Simulation summary

Task: estimate the r²SCAN result for BaZnF4 (Cmc21, no. 36) (remark: doubtful).
Answer: harmonic average of the effective mass of holes over crystal directions 3.398 mₑ

Q: What does HSE give for Zr3VO8 (Pm-3m, no. 221) (at a pressure of 8 GPa)?
A: The net magnetic moment μ is 0.08 μB/atom.

Task: estimate the r²SCAN result for a freestanding sheet of ZrSnSe4 (+1.6% in-plane biaxial strain).
Answer: workfunction 6.17 eV

Q: What does GGA-PBEsol give for Nb2CrSe4 (C2/m, no. 12) (+2% strain along the [100] axis, no transverse cell relaxation) (remark: doubtful)?
A: The average DOS within approximately ±0.2 eV of the Fermi level is 0.875 states/eV per atom, the strain energy Es is 4.026 meV atom⁻¹ and the uniaxial stress (tension positive) is 3.574 GPa.

Task: estimate the GGA-PBE result for HfTi2Nb2N5 (R3m) (+2% uniaxial strain along [0001], other dimensions held) (remark: doubtful).
Answer: average DOS within approximately ±0.2 eV of the Fermi level 0.400 states/eV per atom

Q: What does MACE-MPA-0 (machine-learned potential) give for SnGe2Si3N8 (Pm, no. 6) (+1.2% biaxial strain parallel to (001))?
A: The volume is 12.4 Å3/atom.

Task: estimate the r²SCAN result for Pb2SrTi3O9 (Cmmm) (at 4 GPa).
Answer: lattice parameter a 5.522 Å, b lattice parameter 16.57 Å, c 3.905 Å, theoretical density 7.340 g cm⁻³, mean nearest-neighbour distance 2.111 Å and average Pb-site bond length (12 nearest neighbors) 2.769 Å

Q: What does GGA-PBEsol give for LaCrTeO6 (P-31c, no. 163) (uniaxial [11-20] strain of +2.25%)?
A: The volume is 13.3 Å3/atom.

Q: What does AM05 give for MgTiSe3 (Cm, no. 8) (remark: doubtful: it includes the strain energy of another functional's geometry)?
A: The heat of formation is -1.02 eV/atom.

Task: estimate the GGA-PBE result for BaSr3Pb4 (Cm) (+0.5% biaxial strain in the (001) plane).
Answer: lattice parameter a 10.42 Å, b lattice parameter 9.526 Å, c 6.799 Å, theoretical density 6.543 g cm⁻³, mean nearest-neighbour distance 3.354 Å and shortest Pb–neighbor distance in the first coordination shell 3.151 Å

Task: estimate the rigid-ion Morse (force field) result for ideal beta-cristobalite GeO2 (Fd-3m, no. 227) (+1% biaxial strain parallel to (110)).
Answer: strain energy Es 2.233 meV atom⁻¹ and mean in-plane stress σ∥ (positive = tensile) 1.731 GPa

Task: estimate the PBE+U result for Mn2Cr2Ta2O9 (C2/c).
Answer: max. atomic spin moment ms 4.620 Bohr magnetons

Task: estimate the MACE-MPA-0 (machine-learned potential) result for TiSiO4 (F-43m, no. 216).
Answer: vL (polycrystal) 8.712 km/s, polycrystalline transverse sound velocity 3.796 km/s and ΘD (elastic) 463.5 K

Q: What does GFN1-xTB (tight binding) give for ordered Sn0.2Si0.8C (P3m1, no. 156) (+0.75% biaxial strain parallel to (0001))?
A: The calculated bandgap is 2.03 eV.

Task: estimate the r²SCAN result for HfZr2CrN4 (C2/m, no. 12).
Answer: average Cr-site bond length (6 nearest neighbors) 2.160 Å

Q: What does GGA-PBE give for TaNbCN (R3m, no. 160) (remark: doubtful: it includes the strain energy of another functional's geometry)?
A: The heat of formation is -0.83 eV/atom.

Q: What does r²SCAN give for CsLiSnN2 (P-4m2, no. 115) (+0.5% biaxial strain parallel to (001)) (remark: doubtful)?
A: The harmonic average of the effective mass of holes over crystal directions is 1.583 mₑ.

Q: What does LDA give for rocksalt VC?
A: The average DOS within approximately ±0.2 eV of the Fermi level is 0.530 states/eV per atom, the Fermi-surface average of vF is 4.895 10⁵ m/s, the Voigt–Reuss–Hill shear modulus is 237.6 GPa, the VRH Young's modulus is 580.4 GPa, the C11 is 746.1 GPa and the C12 is 148.4 GPa.
When it is measured, the shear modulus is 157 GPa (298 K) and the Young's modulus is 430 GPa (cubic).

Task: estimate the GGA-PBEsol result for wurtzite HgTe (P63mc, no. 186).
Answer: C44 11.44 GPa, polycrystalline Poisson's ratio ν (Hill average) 0.351, vL (polycrystal) 2.756 km/s, polycrystalline transverse sound velocity 1.319 km/s and ΘD (elastic) 135.5 K
Experimentally, HgTe (F-43m) has a Poisson's ratio of 0.344 (isotropic average of measured elastic constants) and a longitudinal speed of sound of 2.76 km/s (298 K). Experimentally, HgTe (sphalerite, F-43m) has a Debye temperature of 141 K.

Task: estimate the PET-MAD-S 1.6 (machine-learned potential) result for In5N4As (R3m, no. 160).
Answer: heat of formation -0.04 eV/atom

Task: estimate the PET-OMat-S (machine-learned potential) result for Ti4Nb4Si5Ge3 (Pm) (remark: without LO-TO splitting).
Answer: highest Γ-point phonon frequency 388 cm⁻¹

Q: What does HSE give for NaAlTe2 (I4/mcm, no. 140)?
A: The calculated bandgap is 1.96 eV.

Q: What does r²SCAN give for weberite-type Na2NiGaF7?
A: The net magnetic moment μ is 0.00 μB/atom.

Task: estimate the PET-OMAD-S (machine-learned potential) result for K2WCl6 (Fm-3m).
Answer: volume 25.1 Å3/atom

Task: estimate the GGA-PBEsol result for BaFe2SnO6 (R3, no. 146).
Answer: calculated lowest direct band-gap energy E_dir 0.446 eV

Q: What does r²SCAN give for a freestanding sheet of In6Se5S (-1% in-plane biaxial strain)?
A: The valence band maximum below the vacuum level is 6.30 eV.

Q: What does r²SCAN give for SnHgSeTe (R3m, no. 160)?
A: The average DOS within approximately ±0.2 eV of the Fermi level is 0.405 states/eV per atom and the Fermi-surface average of vF is 6.797 10⁵ m/s.

Q: What does r²SCAN give for FePtNi6 (Fm-3m, no. 225)?
A: The average DOS within approximately ±0.2 eV of the Fermi level is 0.690 states/eV per atom, the spin polarization near the Fermi level is -58.29 % and the max. atomic spin moment ms is 3.222 Bohr magnetons.

Q: What does B3LYP give for Sn9Si7 (Cm) (+3.6% biaxial strain in the (001) plane, other dimensions held)?
A: The calculated lowest direct band-gap energy E_dir is 0.549 eV.

Task: estimate the PET-OMAD-S (machine-learned potential) result for GaAlP2 (P3m1).
Answer: volume 20.3 Å3/atom

Task: estimate the MACE-MPA-0 (machine-learned potential) result for Al2CS (P3m1).
Answer: minimum optical phonon frequency ω_min at the Γ point (imaginary modes negative) 154.4 cm⁻¹

Task: estimate the GGA-PBEsol result for NiGa4 (I4/mmm, no. 139).
Answer: minimum optical phonon frequency ω_min at the Γ point (imaginary modes negative) 76.87 cm⁻¹